Computed values

## TlGaTe2 in R-3m
PW91 results
electronic DOS in a window of about ±0.2 eV centered on the Fermi energy: 0.261 states/eV per atom

## InSb3Se2Te4 in Pm
PET-MAD-S 1.6+D3(BJ) (machine-learned potential) results
volume per atom: 30.4 Å³ per atom

## ScIn2AlO6 in Cm, No. 8, (010) biaxial strain, ε = +1%
DFT (LDA) results
cell parameter a: 11.59 Å
lattice parameter b: 3.086 Å
c: 6.679 Å
ρ: 5.713 g/cm³
nearest-neighbor distance averaged over all atoms: 1.973 Å
distance from scandium to the closest atom in its first coordination shell: 1.932 Å

## MgGeO2 in Cmc2_1, No. 36
r2SCAN+rVV10 results
effective mass of electrons: 0.40 mₑ

## Ga3P2As in Cc, -2% biaxial strain in the (001) plane
DFT-PBEsol results
longest Ga–neighbour distance in the first coordination sphere: 2.425 Å
out-of-plane strain ε⊥ for the (001) orientation: 0.943 %

## NaLiTa2O6 in R32
BLYP results
volume per atom: 11.9 Å³ per atom

## TaCoSi in Pnma, No. 62
DFT-PBE results
cell parameter a: 6.216 Å
lattice parameter b: 3.656 Å
c: 7.034 Å

## Pd2Ni2GeSi in P-6m2
BLYP results
remark: doubtful: it includes the strain energy of another functional's geometry
formation enthalpy: -0.03 eV atom⁻¹

## VNbO4 in Cmmm, No. 65
DFT-PBE results
magnetic moment: 0.31 μ_B/atom

## bcc molybdenum
CHGNet 0.3.0 (machine-learned potential) results
volume per atom: 15.9 Å³ per atom
experiment: volume = 15.58 Å³/atom (diffraction)

## rutile titanium(IV) oxide in P4_2/mnm, No. 136
PBE0 results
calculated electronic band gap: 4.02 eV
experiment: band gap = 3.02 eV (rutile, direct)

## wurtzite aluminum monophosphide in P6_3mc, No. 186, under 1 GPa pressure
DFT-PBEsol results
relative volume variation: -1.119 %

## carbon (C), ultrathin sheet, biaxial in-plane strain ε = +1.2%
DFT-PBEsol results
lowest optical phonon frequency at Γ (imaginary shown as negative): 876.0 cm⁻¹

## pyrite-type platinum dibismuthide
DFT-PBE results
cell parameter a: 6.832 Å
ρ: 12.77 g/cm³
nearest-neighbor distance averaged over all atoms: 2.823 Å
minimum Pt–neighbor distance d_min: 2.823 Å
experiment: a = 6.701 Å (diffraction), density = 13.526 g/cm³ (pyrite, 298 K)

## RuCo3Si8 in R-3m, No. 166, under 4 GPa pressure
revTPSS results
electronic DOS in a window of about ±0.4 eV centered on the Fermi energy: 0.329 states/eV per atom

## AlMoN2 in P-3m1, No. 164
DFT-r2SCAN results
electronic DOS in a window of about ±0.2 eV centered on the Fermi energy: 0.274 states/eV per atom
avg. Fermi velocity vF: 6.598 10⁵ m/s